Crystal & Space group & Case & Theory & Remark & Result & experiment \\
\hline
CrRuTcO$_6$ (chromium ruthenium technetium oxide) & R3, rhombohedral & - & r2SCAN+U & - & maximum on-site magnetic moment 2.33 Bohr magnetons; net magnetization 0.35 T & - \\
Cd$_3$Fe$_2$Li$_5$Mn$_2$Rb$_7$Se$_{14}$ & C2, monoclinic & - & HSE & - & theoretical E$_g$ (direct) 2.37 eV & - \\
CsCuFe2Se3S & Pc & - & HSE & - & theoretical E$_g$ (direct) 1.96 eV; theoretical energy gap including spin-orbit interaction 1.60 eV & - \\
Cu$_2$IrRe$_2$RhS$_8$ & I-42m, tetragonal & element: H & HSE & - & average binding energy per H atom in the voids -1.35 eV; volumetric swelling on hydrogen uptake 3.4 %; theoretical bandgap of the H-filled structure 0.84 eV & - \\
PdF2-type CoF$_2$ & - & - & r2SCAN+U & - & atomic volume 11 Å³ per atom & CoF2 (P42/mnm): volume = 11.69 Å³/atom (diffraction) \\
Fe$_4$GaLu$_4$PbY$_8$ & Immm, orthorhombic & - & r²SCAN & - & maximum on-site magnetic moment 2.17 Bohr magnetons; net magnetization 0.00 T; Fermi-level spin polarization magnitude 0.00 %; energy of the lowest non-ferromagnetic order relative to the ferromagnetic state -5.1 meV per magnetic atom & - \\
NaAgFe2S4 & Pc & - & HSE & - & theoretical E$_g$ (direct) 2.17 eV & - \\
LaY2GaO6 & Cm & - & r²SCAN & - & mass density 5.68 g/cm³; energy above the convex hull of competing phases 33 meV per atom; cohesion energy 6.60 eV/atom & - \\
GaNO$_4$Sn & Pc, monoclinic & - & r2SCAN+rVV10 & - & magnetic moment 0.0 μB/atom & - \\
Y$_2$ZnRuO$_6$ (yttrium zinc ruthenium oxide) & P2$_1$/c, monoclinic & - & r²SCAN & - & theoretical E$_g$ (direct) 0.57 eV & - \\
ScPtAs (scandium platinum arsenide) & F-43m, cubic & - & r2SCAN+rVV10 & - & compression modulus 134 GPa & - \\
Sb2SiS5 & C2/c & - & r2SCAN+rVV10 & - & atomic volume 25 Å³ per atom & - \\
TaVMn$_2$Sb$_2$ (tantalum vanadium manganese antimonide) & P-4m2, tetragonal & - & r²SCAN & - & atomic volume 19 Å³ per atom & - \\
Cs$_2$ZnPb intermetallic & Cmcm, orthorhombic & - & HSE & - & theoretical E$_{gap}$ 0.7 eV & - \\
Bi$_2$O$_3$ (bismuth oxide) & P6$_3$mc, hexagonal & compare: structure & RPBE & - & RPBE equilibrium volume 16.67 Å³ per atom; RPBE formation energy -0.982 eV/atom & Bi2O3 (P-421c): volume = 16.88 Å³/atom (diffraction); Bi2O3 (P21/c): formation enthalpy = -573.9 kJ/mol \\
Fe$_2$LiNbPSi & P4/nmm, tetragonal & - & r²SCAN & the magnetic order is undecided & magnetic moment 0.8 μB/atom & - \\
TiF4 & P-421m & - & r2SCAN+U+rVV10 & - & magnetic moment 0.0 μB/atom & - \\
CoGeNS$_2$ & P2$_1$, monoclinic & - & r2SCAN+rVV10 & - & formation energy -0.3 eV/atom & - \\
Li$_{11}$Cr$_3$Ti$_4$O$_{18}$ (lithium chromium titanium oxide) & C2/m, monoclinic & - & r2SCAN+U & - & shear elastic modulus 82 GPa; Young's modulus of elasticity 202 GPa & - \\
Co$_2$CuIn$_2$NiTi$_2$ & P-4m2, tetragonal & double counting: fixed, bands: r2scan, kelvin: 600 & r2SCAN+DMFT at 600 K with a fixed double counting, paramagnetic & - & paramagnetic DMFT band gap 0.0 eV; largest long-lived local moment of the paramagnet along a single axis from dynamical mean-field theory 0.49 Bohr magnetons; largest equal-time local moment ⟨m_z²⟩^(1/2) from dynamical mean-field theory (DMFT) 1.58 Bohr magnetons & - \\
NbAuSn2 & P3121 & - & r²SCAN & - & magnetic moment 0.0 μB/atom & - \\
TbInZrS$_5$ (terbium indium zirconium sulfide) & P2$_1$/c, monoclinic & - & r2SCAN+rVV10 & - & formation energy -1.6 eV/atom & - \\
Cu$_2$Zn$_3$O$_4$ (copper zinc oxide) & Pca2$_1$, orthorhombic & - & PET-MAD, harmonic, on a structure that the potential relaxed and DFT didn't & - & MLIP-predicted lowest ω$_{opt}$(Γ) (< 0 if imaginary) 21 1/cm; maximum phonon frequency at Γ from a machine-learned interatomic potential (no NAC) 697 1/cm; lowest phonon frequency at cell-doubling wavevectors from a machine-learning potential (negative if imaginary) 9 1/cm; most negative phonon frequency (MLIP, 0 if no imaginary modes) 0 1/cm; upper limit of the phonon spectrum predicted by an ML potential 697 1/cm; MLIP-predicted mean phonon wavenumber 300 1/cm & - \\
CuPdO$_2$ (copper palladium oxide) & Cmme, orthorhombic & - & r2SCAN+U & - & formation energy -0.8 eV/atom & - \\